Volume: theory against experiment

Cs2RbYF6 (Fm-3m). Calculations give 22.48 Å³/atom with DFT-r2SCAN, 23.59 Å³/atom with DFT-PBE, 23.03 Å³/atom with DFT-HSE06, 20.69 Å³/atom with DFT (LDA) and 23.71 Å³/atom with SevenNet-0 (machine-learned potential). In the lab it is 22.29 Å³/atom (diffraction).

C8H20ClCrNO3 (C2). Calculations give 8.32 Å³/atom with r²SCAN+rVV10. Measurements give 9.23 Å³/atom (296 K, diffraction).

NaTa3O8 (Ibam). Calculations give 11.04 Å³/atom with DFT-r2SCAN. Experiment gives 11.05 Å³/atom (diffraction).

rutile-type PdF2. Calculations give 14.15 Å³/atom with DFT-PBE, 14.21 Å³/atom with DFT-HSE06, 14.37 Å³/atom with PET-OMat-S (machine-learned potential) and 14.2 Å³/atom with PBE0. In the lab it is 13.64 Å³/atom (diffraction) and 13.87 Å³/atom (diffraction).

cubic perovskite CsCdBr3 (Pm-3m). Calculations give 32.98 Å³/atom with DFT-PBEsol, 34.44 Å³/atom with AM05, 34.11 Å³/atom with DFT-r2SCAN, 31.89 Å³/atom with PBEsol+D3 and 35.46 Å³/atom with DFT-PBE. Measurements give 30.28 Å³/atom (diffraction).

orthorhombic LaTaO4. Calculations give 13.49 Å³/atom with DFT-PBEsol, 13.69 Å³/atom with DFT-HSE06, 14.1 Å³/atom with PET-OMAD-S (machine-learned potential), 13.17 Å³/atom with DFT (LDA) and 14.05 Å³/atom with DFT-PBE. In the lab it is 13.61 Å³/atom (diffraction).

C11H7ClFN3O (P-1). Calculations give 10.27 Å³/atom with r²SCAN+rVV10. Measurements give 10.89 Å³/atom (180 K, diffraction).

B2 MgAg (Pm-3m). Calculations give 18.45 Å³/atom with DFT-HSE06, 17.97 Å³/atom with DFT-r2SCAN, 17.69 Å³/atom with DFT-PBEsol, 18.44 Å³/atom with PBE0 and 16.96 Å³/atom with DFT (LDA). Measurements give 18.00 Å³/atom (diffraction).

SiSe2 (Ibam). Calculations give 29.96 Å³/atom with HSE06+D3, 28.55 Å³/atom with MACE-MPA-0+D3(BJ) (machine-learned potential), 26.97 Å³/atom with PBE+D3(BJ), 26.33 Å³/atom with DFT (LDA) and 30.58 Å³/atom with DFT-r2SCAN. Measurements give 28.25 Å³/atom (diffraction) and 28.28 Å³/atom (diffraction).

C8H8I2NO2Rh (P-1). Calculations give 14.07 Å³/atom with r²SCAN+rVV10. Measurements give 14.70 Å³/atom (150 K, diffraction).

PbNi(SeO3)2 (Pnma). Calculations give 13.77 Å³/atom with r²SCAN+U. Measurements give 13.62 Å³/atom (293 K, diffraction).

TlAgTe (Pnma). Calculations give 28.37 Å³/atom with r²SCAN+SOC, 26.82 Å³/atom with DFT-PBEsol, 28.85 Å³/atom with DFT-PBE, 26.41 Å³/atom with DFT (LDA) and 28.72 Å³/atom with DFT-HSE06. Measurements give 27.63 Å³/atom (diffraction) and 27.44 Å³/atom (diffraction).